Simulation summary

crystal  symmetry  case  method  remark  result  expt.
MgPbSnSe3  P3m1, trigonal  using the MgPbSnS3 cell parameters  LDA  -  D(E) averaged from about 0.2 eV below to about 0.2 eV above EF 0.062 states/eV per atom  -
ScTa3B4  Pmm2, orthorhombic  -  r2SCAN  -  D(E) averaged from about 0.2 eV below to about 0.2 eV above EF 0.339 states/eV per atom  -
NiGe (nickel germanide)  P213, cubic  -  TPSS  doubtful: the average over energy may be far from the value at the Fermi level itself, and can even change the other way  D(E) averaged from about 0.2 eV below to about 0.2 eV above EF 0.405 states/eV per atom  -
CaLiSeF  P4/nmm, tetragonal  -  WC  without LO-TO splitting  ω_max(Γ) 454 1/cm  -
Hf3TiN2  Amm2, orthorhombic  +0.5% equibiaxial strain in (001)  r2SCAN  -  longest Ti bond length in the first coordination shell 2.116 Å; relative change in the (001) interplanar spacing -0.289 %  -
Sr4OSe3  P4/mmm, tetragonal  -  r2SCAN  -  hole eff. mass (directional harmonic avg.) 0.534 m_0  -
C8H6Se2  P21/c, monoclinic  at 3 GPa  HSE06+D3  doubtful: two programs disagree under rVV10  electron effective mass 1.64 m_0  -
α-boron  R-3m, rhombohedral  -1.6% axial strain in the [11-20] direction  MACE-MPA-0 (machine-learned potential)  -  elastic strain energy 1.549 meV/atom; uniaxial stress σ (positive in tension) -4.398 GPa  -
PbHg5S4Se2  P3m1, trigonal  using the PbCd5S4Se2 cell parameters  TPSS  -  calculated E_gap 0.00 eV  -
O'3-sodium nickelate  C2/m, monoclinic  +0.75% equibiaxial strain in (001)  PBEsol  -  mean atomic volume 9.9 A^3/atom  unstrained NaNiO2 (C2/m): volume = 9.98 Å³/atom (diffraction)
Sn7S3SeTe3  R3m, rhombohedral  -  HSE06  -  calculated E_gap 0.15 eV  -
Ti2Mo5  R-3m, rhombohedral  -  MACE-MPA-0 (machine-learned potential)  -  lowest optical phonon frequency at Γ (imaginary shown as negative) 158.4 1/cm  -
Co2Pt2PdNi  P4mm  +1.5% biaxial strain in the (001) plane  PBEsol  -  magnetic moment per atom 0.93 μB/atom  -
NbSn2Se6  C2/m, monoclinic  at 1 GPa  rVV10  -  D(E) averaged from about 0.2 eV below to about 0.2 eV above EF 0.252 states/eV per atom  -
Zr3O  R-3c, rhombohedral  -  vdW-DF2  -  D(E) averaged from about 0.2 eV below to about 0.2 eV above EF 0.482 states/eV per atom  -
MgCd  R-3m, rhombohedral  -  PBEsol  -  formation energy per atom -0.07 eV/atom  MgCd (Pmma): formation enthalpy = -16.7 kJ/mol (298 K)